DFT results

Q: What does PET-OMat-S (machine-learned potential) give for trigonal TaW2CN2 (space group P3m1, #156)?
A: The volume is 10.7 Å³/atom.

Task: estimate the DFT (PBE) result for an isolated sheet of ordered BiBr0.5I0.5Cl2 (+0.5% equibiaxial in-plane strain) (remark: doubtful).
Answer: ionization energy 7.26 eV

Experiment gives unstrained FeAl (Pm-3m) an ordered moment of 0 μB (for Fe).
Task: estimate the DFT (PBE) result for FeAl (space group Pm-3m) (+2% biaxial strain in the (001) plane, other dimensions held).
Answer: density of states within about 0.2 eV of the Fermi level 1.179 states/eV per atom, mean Fermi velocity 2.832 10⁵ m/s, spin polarisation near the Fermi level -79.04 %, largest spin moment on one atom 0.795 μB, energy relative to the unstrained cell 10.64 meV/atom and mean in-plane stress, positive in tension 6.909 GPa

Task: estimate the r2SCAN meta-GGA result for hexagonal Ta4NbVN6 (space group P-6, #174) (under 2.5 GPa pressure).
Answer: lattice constant a 5.159 Å, lattice constant c 5.733 Å, density 11.96 g/cm³, mean distance to the nearest neighbour 2.064 Å, shortest distance from V to its first shell of neighbours 2.119 Å and longest distance from V to its first shell of neighbours 2.119 Å

Task: estimate the revTPSS result for trigonal AgAuCuSn (space group P3m1, #156) (-3% isotropic strain within the (0001) plane).
Answer: density of states within about 0.2 eV of the Fermi level 0.409 states/eV per atom and mean Fermi velocity 9.174 10⁵ m/s

Q: What does DFT (PBEsol) give for trigonal TaSi4C5 (space group P3m1, #156) (remark: doubtful: it includes the strain energy of another functional's geometry)?
A: The energy of formation is -0.08 eV/atom.

Q: What does PBE+D3 give for α-Ga4GeO8 (space group C2/m) (+1% biaxial strain in the (010) plane)?
A: The hole mass (harmonic mean over directions) is 3.104 m_e.

Task: estimate the DFT (PBEsol) result for MgLaScO4 (space group I4mm).
Answer: volume 12.1 Å³/atom

Q: What does r2SCAN meta-GGA give for Mg2FeZn2O5 (space group C2/m)?
A: The net moment is 0.00 μB/atom.

Task: estimate the DFT (PBE) result for B2 PtMn (remark: not the ground state).
Answer: net moment 2.20 μB/atom

Task: estimate the PET-OMAD-S+D3(BJ) (machine-learned potential) result for rhombohedral K2Li2AsBr (space group R3m, #160) (under 2 GPa pressure).
Answer: volume 27.4 Å³/atom

Q: What does PET-OMat-S (machine-learned potential) give for trigonal TaNbVN3 (space group P3m1, #156)?
A: The energy of formation is -1.14 eV/atom.

Q: What does DFT (PBEsol) give for monoclinic ordered Zr0.75Ti0.25Si (space group Pm, #6) (under uniaxial strain of -3% in the [010] direction, other dimensions fixed)?
A: The density of states within about 0.2 eV of the Fermi level is 0.289 states/eV per atom, the energy relative to the unstrained cell is 13.69 meV/atom and the uniaxial stress, positive in tension is -8.511 GPa.

Task: estimate the r2SCAN meta-GGA result for Cu2ZnGeSe4 (space group I-4) (-4.5% biaxial strain in the (100) plane).
Answer: energy relative to the unstrained cell 24.96 meV/atom and mean in-plane stress, positive in tension -4.215 GPa

Q: What does DFT (PBE) give for rhombohedral Ba2Mn3Fe12Ga2 (space group R-3m, #166)?
A: The largest spin moment on one atom is 2.150 μB.

Task: estimate the DFT (PBE) result for rutile VO2 (space group P42/mnm).
Answer: density of states within about 0.2 eV of the Fermi level 0.514 states/eV per atom, spin polarisation near the Fermi level 98.00 % and largest spin moment on one atom 1.034 μB

Task: estimate the DFT (PBEsol) result for orthorhombic MoW2 (space group Fmmm, #69) (in the TaW2 lattice).
Answer: density of states within about 0.2 eV of the Fermi level 0.502 states/eV per atom, mean Fermi velocity 7.503 10⁵ m/s, Drude plasma energy (mean over directions) 7.389 eV and resistivity times mean free path, ρλ (mean over directions) 7.931 10⁻¹⁶ Ω m²

Q: What does DFT (PBE) give for hexagonal ordered Zr0.5Ti0.5N (space group P-6m2, #187) (remark: doubtful)?
A: The mean Fermi velocity is 4.092 10⁵ m/s.

In experiments on unstrained VO (Fm-3m), the volume is 8.74 Å³/atom (diffraction).
Task: estimate the DFT (PBE) result for rhombohedral vanadium monoxide (space group R-3m, #166) (-1% uniaxial strain parallel to [0001]).
Answer: volume 9.6 Å³/atom

Q: What does DFT (PBE) give for tetragonal Sr2TiNbO6 (space group P4/mmm, #123)?
A: The volume is 12.8 Å³/atom.

Task: estimate the DFT (PBEsol) result for monoclinic KFeTe2 (space group C2/c, #15).
Answer: energy of formation -0.41 eV/atom

Q: What does DFT (PBEsol) give for monoclinic Hf2GeTiO8 (space group Pm, #6) (in the Hf2ZrTiO8 lattice)?
A: The mean distance to the nearest neighbour is 1.945 Å and the mean distance from the Ge site to its 7 nearest neighbours is 2.085 Å.

In the lab, Ta (P-421m) shows a volume of 18.41 Å³/atom (diffraction).
Task: estimate the EAM (force field) result for hcp Ta (space group P63/mmc) (remark: doubtful: it relaxed to a cell whose proportions differ from the given one's by over 8%).
Answer: volume 17.7 Å³/atom

Task: estimate the GFN1-xTB (tight binding) result for an isolated sheet of tungsten disulfide (-1% equibiaxial in-plane strain).
Answer: hole mass (harmonic mean over directions) 0.680 m_e, energy relative to the unstrained cell 2.647 meV/atom and mean in-plane stress, positive in tension -1.456 N/m